Calculated properties

crystal & system & experiment & functional & remark & refractive index n & refractive index anisotropy (Δn) \\
\hline
NaCl-type LiBr & - & refractive index = 1.784 (at 589.3 nm) & r2SCAN+D3 & of the electrons alone, at long wavelengths & 1.81 & 0.000 \\
villiaumite (NaF) & geometry optimized with r2SCAN & refractive index = 1.328 (villiaumite, cubic, at 589 nm, approximate value) & PBEsol & on the structure from r²SCAN, of the electrons alone, at long wavelengths & 1.38 & 0.000 \\
chalcopyrite ZnSiAs$_2$ & geometry: r2SCAN-rVV10 & refractive index = 3.19 (chalcopyrite, at 10600 nm) & r2SCAN & of the electrons alone, at long wavelengths & 3.31 & 0.0325 \\
cubic BaF$_2$ & - & refractive index = 1.45 (IR window material) & r2SCAN & of the electrons alone, at long wavelengths & 1.51 & 0.000 \\